DFT results

r2SCAN+U gives Ca4Fe14O25 (#155) an average volume per atom of 11.5 Å³/atom.

DD-r2SCANH with spin-orbit coupling gives TlBaBiWO6 (#146) a calculated band gap Eg of 3.28 eV.

r²SCAN gives the (0001) facet of Ti4Al2C3 (#164) a surface energy γ of 1.03 J/m².

r²SCAN predicts that the (132) facet of CdBe2Se3 (#43) has a surface energy γ of 0.42 J/m².

DD-r2SCANH with spin-orbit coupling gives Sr3Mg4ON4 (#12) a DD-r2SCANH minimum direct gap minus fundamental gap of 0.00 eV.

r²SCAN gives BeGa2O4 (#62) an average volume per atom of 9.0 Å³/atom.

r²SCAN gives Pd4Pt4BiS (I4/mmm) a net magnetization of 0.00 Bohr magnetons per atom.

In the lab, CdIn2Se4 (P-42m) shows a band gap of 1.55 eV (photocurrent spectral response in a photoelectrochemical cell). HSE06+D3 predicts that CdIn2Se4 (cadmium indium selenide) (#166) has a calculated band gap Eg of 0.77 eV.

r²SCAN gives the (31-1) facet of Ca2Ta2C3 (#12) a WF of 2.81 eV.

r²SCAN gives Zr6GeN2Te (#59) (face: (0 0 1)) a relative area of the {001} form in the equilibrium morphology of 30 %.

r²SCAN predicts that Pd3Pt5Au4 (#2) has an average volume per atom of 15.9 Å³/atom.

In experiments on MgTiNi2Sb2 (alloy, F-43m), the band gap is 0.22 eV (thermal activation of electrical conductivity). HSE06 gives MgTiNi2Sb2 (#122) a calculated band gap Eg of 0.53 eV.

PBEsol predicts that Ba3In2Sn2Br2 (#194) has a bulk modulus B of 32 GPa.

HSE06+D3 predicts that TlIn7P8S32 (#82) has a calculated density of 3.41 g cm⁻³.

r²SCAN predicts that Ti3Te2O12 (#150) has an average volume per atom of 11.6 Å³/atom.

r2SCAN+rVV10 gives ordered Sn0.75Ge0.25Te (#160) a net magnetization of 0.00 Bohr magnetons per atom.

r2SCAN+rVV10 gives CsTi9Al2Bi3 (#164) (remark: the magnetic order is undecided) a net magnetization of 0.00 Bohr magnetons per atom.

In the lab, MoO3 (Pnma) shows an electronic permittivity of 5.31. r²SCAN gives MoO3 (I-42d) a r2SCAN high-frequency relative permittivity of 4.75.

a search for surface states (r2SCAN+rVV10) predicts that Ag2MgSn2Cl8 (#34) has a calculated portion of the bandgap spanned by surface states of 0.00 eV, a calculated in-gap extent of occupied surface states above the bulk VBM of 0.00 eV and a calculated extension of empty surface states into the gap from the conduction band edge of 0.00 eV.

r²SCAN predicts that SrBe3O4 (#190) has a formation energy per atom of -2.99 eV/atom.

r²SCAN gives ZnTa2O6 (R3) a net magnetization of 0.00 Bohr magnetons per atom.

r²SCAN gives LaCu3V4O12 (Im-3) a modulus of rigidity (G) of 112 GPa and a Young's modulus of 290 GPa.

r2SCAN+rVV10 predicts that ZnCoS2 (#122) has a formation energy per atom of -0.72 eV/atom.

r²SCAN gives Ti4Ta2Sn3C4 (#187) a formation energy per atom of -0.73 eV/atom.